DFT results

[HSE06] ZnCu2SiSe4 (Pnma, #62): theoretical electronic band gap = 1.71 eV [observed: ZnCu2SiSe4 (wurtz-stannite, Pmn21): band gap 2.2 eV (indirect, E parallel to c, extrapolated to 0 K)]
[HSE06] AlInS3 (R3m, #160): net magnetization = 0.00 μ_B/atom
[r²SCAN+rVV10] SnNa2Cl6 (R3, #146): E_form = -1.65 eV per atom
[r²SCAN+rVV10] SnAlBaH (P3m1, #156): E_form = -0.64 eV per atom
[PBEsol] Si: silicon with 1 As, 1 F and 2 H added, and 2 Si removed, structure 05b5b6: energy relative to the starting structure = -1.75 eV
[DD-RSH-CAM with spin-orbit coupling] MgCd2I6 (P-31m): theoretical electronic band gap = 4.06 eV
[r²SCAN] AlRu2Y2 (Immm, #71): net magnetization = 0.00 μ_B/atom
[HSE (25% exact exchange, 33% in cubic BN) defect energies in mass action] beryllium-doped BP with a dopant concentration of 10^17.3 cm⁻³, grown at 850 °C and anion share 0.6: log₁₀ of the hole density in cm⁻³ = 17.19, supersaturation expressed as a chemical potential difference = -0.206 eV
[r²SCAN+rVV10] Pt3LaS4 (C2/m, #12): net magnetization = 0.00 μ_B/atom
[r²SCAN] Sc2ZrNbN4 (P4/mmm): net magnetization = 0.00 μ_B/atom
[r²SCAN] ZnPb2TeO6 (R-3, #148): V/N = 12.9 Å3/atom
[r²SCAN] niobium-doped WS2 containing 10 mol% MoS2, with a dopant concentration of 10^20.5 cm⁻³, after growth in 10^−2 bar of hydrogen at 800 °C and anion share 0.85 followed by annealing at 500 °C (remark: hydrogen from H2 or its compound with the anion, whichever gives it the lower chemical potential; an upper limit): log10 of the compensating charge concentration in cm⁻³ = 12
[r²SCAN] NiGa2 (P4/mmm): V/N = 14.9 Å3/atom
[PBEsol] AlN: AlN with 2 O added and 3 N removed, in charge state +2, structure 5a78e9: energy relative to the starting structure = -1.01 eV
[r²SCAN] phosphorus-doped WS2 with a dopant concentration of 10^17 cm⁻³, grown at 900 °C and anion share 0: log₁₀ of the hole density in cm⁻³ = 16.78, acceptor ionization energy = 0.113 eV, supersaturation expressed as a chemical potential difference = -0.417 eV
[HSE06] MgI2O6 (P21, #4): theoretical smallest direct band-gap energy E_g,dir = 5.02 eV
[r²SCAN] Cu4YLa (P6/mmm, #191): E_form = -0.21 eV per atom
[r²SCAN] SnZnNi2La4 (I4/mcm, #140): ρ = 6.65 g/cc, crystal binding energy relative to isolated atoms = 4.16 eV per atom, total density of states (TDOS) at E_F = 0.976 per eV per atom
[HSE06] ScKTe2 (R-3m, #166): theoretical smallest direct band-gap energy E_g,dir = 2.24 eV
[r²SCAN] Ni2Sc2Cl (R-3m, #166): V/N = 18.2 Å3/atom
[r²SCAN] wurtzstannite HgCu2GeS4: theoretical smallest direct band-gap energy E_g,dir = 0.36 eV [observed: band gap 1.6 eV (high-temperature orthorhombic)]
[QSGW with the vertex] h-BN (P63/mmc): vertex-corrected QSGW band gap = 6.81 eV, minimum direct band gap from QSGW with vertex corrections = 7.32 eV [observed: band gap 5.95 eV (hexagonal); BN (hexagonal (layered), P63/mmc): smallest direct gap 6.42 eV (film, 300 K, photocurrent excitation spectroscopy)]
[r²SCAN] KVO3 (Pbcm): theoretical smallest direct band-gap energy E_g,dir = 3.46 eV [observed: band gap 3.1 eV (powder, 295 K, diffuse reflectance)]
[r²SCAN] rocksalt CeS(100) surface: surface energy per unit area = 0.76 J/m2